DFT results

According to LDA, a 2D slab of AlBN2 has a calculated band gap Eg of 4.1 eV. At the r2SCAN level, the (010) face of CrAs (chromium arsenide) (Pnma) (7.2-Å-thick slab) shows a calculated band gap Eg of 0.0 eV. In experiments on bulk CrAs (MnP type, Pnma), the band gap is 0 eV (a metal, no gap). According to PBEsol+D3(BJ), the (11-20) face of CuPt-ordered InGaP2 (R3m) (6.1-Å-thick slab) has a calculated band gap Eg of 0.6 eV. Experimentally, bulk Ga0.5In0.5P (CuPt-ordered, R3m) has a band gap of 1.85 eV (298 K, ordered alloy, smallest gap observed). At the HSE06@PBE level, Al8Te2Se3S3 (P3m1) shows a calculated band gap Eg of 1.2 eV. At the r2SCAN level, a film with its surfaces parallel to the (100) planes of NbWO4 (niobium tungsten oxide) (~11 Å slab cut parallel to {110} of the tetragonal parent structure, with S occupying the outermost O sites) shows a calculated band gap Eg of 0.0 eV. At the PBE level, CuAu intermetallic (C2/m) shows a calculated band gap Eg of 0.0 eV. At the r2SCAN level, the (100) face of Ag2S (silver sulfide) (Cmcm) (4.6-Å-thick slab) shows a calculated band gap Eg of 2.4 eV. As measured, bulk Ag2S (P21/c) has a band gap of 1.1 eV. At the PBE level, the (001) face of Zr (Fm-3m) (11.3-Å-thick slab) shows a calculated band gap Eg of 0.0 eV. In the lab, bulk Zr (P63/mmc) shows a band gap of 0 eV (a metal, no gap). According to LDA, the (110) face of zinc-blende CdS (18.8-Å-thick slab) has a calculated band gap Eg of 1.1 eV. Experimentally, bulk CdS (F-43m) has a band gap of 2.5 eV. At the HSEsol level, a 2D slab of ZrSnS4 (zirconium tin sulfide) (P2/m) (thickness 1 layer) shows a calculated band gap Eg of 1.0 eV. According to PBE, the (010) surface of CoAl (C2/m) (5.8 Å film) has a calculated band gap Eg of 0.0 eV. Measurements on bulk CoAl (Pm-3m) find a band gap of 0 eV (metallic, no gap). According to HSE06@PBE, a 2D slab of WSeTe (P-3m1) (layer count 2) has a calculated band gap Eg of 1.3 eV. At the HSE06 level, Tl2TiF6 (thallium titanium fluoride) (P-3m1) shows a calculated band gap Eg of 4.8 eV. At the GLLB-SC level, the (010) face of GeSi2N4 (P21/m) (7.4-Å-thick slab) shows a calculated band gap Eg of 2.6 eV. According to MS2, Al12As9Sb2P (Pm) has a calculated band gap Eg of 1.6 eV. At the HSEsol level, a 2D slab of epsilon-InSe (P-6m2) (layer count 2) shows a calculated band gap Eg of 1.7 eV. As measured, InSe (P-6m2) has an optical gap of 1.9 eV (film, 2 layers, 300 K, photoluminescence). At the PBE level, the (11-20) surface of Pb3CdS4 (R-3m) (6.1 Å film) shows a calculated band gap Eg of 0.4 eV. At the HSE06 level, GeBiSbTe4 (R3m) shows a calculated band gap Eg of 0.4 eV. As measured, GeBiSbTe4 (trigonal, R-3m) has a band gap of 0.2 eV. According to PBE, LiGaSeS (Cm) has a calculated band gap Eg of 0.2 eV. At the LDA level, a film with its surfaces parallel to the (11-20) planes of AlB2 (aluminum boride) (roughly 8 Å in thickness, outermost Al sites occupied by W) shows a calculated band gap Eg of 0.0 eV. According to PBE0, 3C-SiC (F-43m) has a calculated band gap Eg of 3.0 eV. Measurements on it find a band gap of 2.3 eV (β (cubic, 3C)). At the HSE06 level, ScAlN2 (scandium aluminum nitride) (P4/mmm) shows a calculated band gap Eg of 1.8 eV. At the PBE level, a film with its surfaces parallel to the (010) planes of CoMnP2 (cobalt manganese phosphide) (ca. 10 Å thick, in the ordered crystal's own setting, outermost P sites occupied by Sb) shows a calculated band gap Eg of 0.0 eV. According to PW91, the (001) face of B1 LiCl (7.7-Å-thick slab) has a calculated band gap Eg of 5.8 eV. As measured, bulk LiCl (rock salt, Fm-3m) has a band gap of 9.4 eV (mostly low-temperature values). At the WC level, ZrTiO4 (I-4m2) shows a calculated band gap Eg of 2.3 eV. In the lab, ZrTiO4 (alloy, Pbcn) shows a band gap of 3.65 eV (diffuse reflectance at room temperature). According to PBE0, ScInSi2O7 (C2) has a calculated band gap Eg of 6.2 eV. At the HSE06@PBE level, Zn2PI (R3m) shows a calculated band gap Eg of 1.8 eV. According to optB88-vdW, In8SbPAs6 (Cm) has a calculated band gap Eg of 0.0 eV. At the HSE06 level, a (110) film of YScN2 (about 10 Å thick ({100} on the underlying cubic axes), with In for the outermost Y) shows a calculated band gap Eg of 1.0 eV. According to r2SCAN, BiTa2Ge2Sb (P4mm) has a calculated band gap Eg of 0.0 eV. At the r2SCAN+D3(BJ) level, TaAs (tantalum arsenide) (I41md) shows a calculated band gap Eg of 0.0 eV. According to PBE, Mg5CdTe5Se (P31m) has a calculated band gap Eg of 2.0 eV.